compound & symmetry & measured & functional & cell volume per atom [A^3/atom] \\
\hline
CoCO$_{3}$ & R-3c, #167 & volume = 9.39 Å³/atom (diffraction) & r2SCAN & 9.2 \\